1. NaMnF3 (Pnma): r2SCAN+D4 calculated band gap 3.2 eV
2. CsCuZrS3 (Cmcm), on the r2SCAN structure: DD-r2SCANH with spin-orbit coupling calculated band gap 1.7 eV; vs experiment: band gap = 1.42 eV (diffuse reflectance)
3. KVO3 (Pbcm): HSE06 hybrid DFT calculated band gap 4.8 eV; vs experiment: band gap = 3.1 eV (powder, 295 K, diffuse reflectance)
4. lacunar spinel GaV4S8 (F-43m): BLYP calculated band gap 0.0 eV; vs experiment: band gap = 0.26 eV (cubic lacunar spinel, single crystal, 300 K, infrared reflectivity)
5. Na2SO3 (P-3): r2SCAN+D4 calculated band gap 5.4 eV
6. orthorhombic HoFeO3: RPBE (remark: 4f levels left out) calculated band gap 0.8 eV; vs experiment: band gap = 2.07 eV (orthorhombic GdFeO3-type perovskite, powder, 300 K, UV-Vis-NIR absorption)
7. elpasolite Cs2NaFeCl6: BEEF-vdW calculated band gap 1.0 eV; vs experiment: band gap = 2.48 eV (cubic ordered double perovskite, single crystal, 90 K, optical absorption)
8. halite (NaCl): HSEsol calculated band gap 6.5 eV; vs experiment: band gap = 8.8 eV (cubic)
9. Zn3As2 (P42/nmc), on the r2SCAN structure: r2SCAN with spin-orbit coupling calculated band gap 0.1 eV; vs experiment: Zn3As2 (α): band gap = 0.93 eV (298 K)
10. NiPS3 (C2/m), after r2SCAN+rVV10 structural relaxation: PBE0 calculated band gap 3.7 eV; vs experiment: band gap = 1.6 eV
11. chalcopyrite AgAlSe2 (I-42d), single point on the r2SCAN geometry: HSE06 hybrid DFT calculated band gap 2.3 eV; vs experiment: band gap = 2.55 eV
12. Nd2Te3 (Pnma), after r2SCAN+rVV10 structural relaxation: B3LYP (remark: 4f levels left out) calculated band gap 0.9 eV; vs experiment: Nd2Te3 (Th3P4 type, I-43d): band gap = 0.6 eV
13. Cs2AgBiCl6 double perovskite (Fm-3m), after r2SCAN+rVV10 structural relaxation: r2SCANh calculated band gap 2.8 eV; vs experiment: band gap = 2.77 eV (elpasolite (double perovskite), powder, indirect)
14. chalcopyrite AgInTe2: r2SCAN0 calculated band gap 1.9 eV; vs experiment: band gap = 0.96 eV (chalcopyrite)
15. KB3O5 (P2_1/c): PBE0 calculated band gap 7.7 eV
16. SrSn2Se4 (Fdd2), on the r2SCAN+rVV10 structure: CAM-B3LYP (remark: it relaxed far from the starting structure) calculated band gap 4.4 eV
17. SrBi2O6 (P-31m): r2SCAN meta-GGA calculated band gap 1.8 eV; vs experiment: band gap = 1.93 eV (PbSb2O6 type)
18. gamma-CuI, after r2SCAN+rVV10 structural relaxation: HSE06 with spin-orbit coupling calculated band gap 2.5 eV; vs experiment: band gap = 3.06 eV (sphalerite, 298 K)
19. BiMg2VO6 (Pnma): r2SCANh calculated band gap 4.5 eV
20. YMnO3 (P6_3cm), DFT+U geometry obtained with the r2SCAN functional: HISS calculated band gap 3.5 eV; vs experiment: optical gap = 1.28 eV (hexagonal, single crystal, 298 K, absorption edge)
21. Ga4SnS7 (Pc), single point on the r2SCAN geometry: QSGW calculated band gap 4.2 eV; vs experiment: band gap = 3.1 eV (monoclinic)
22. LiClO4 (Pnma): vdW-DF-cx calculated band gap 6.0 eV
23. AgBiP2Se6 (R-3), on the r2SCAN+rVV10 structure: LC-ωPBE calculated band gap 6.3 eV; vs experiment: band gap = 1.4 eV (powder, 295 K, diffuse reflectance)
24. cubic BaZrO3 (Pm-3m), on the r2SCAN structure: r2SCAN with its own U and V calculated band gap 4.6 eV; vs experiment: band gap = 4.93 eV (powder, diffuse reflectance)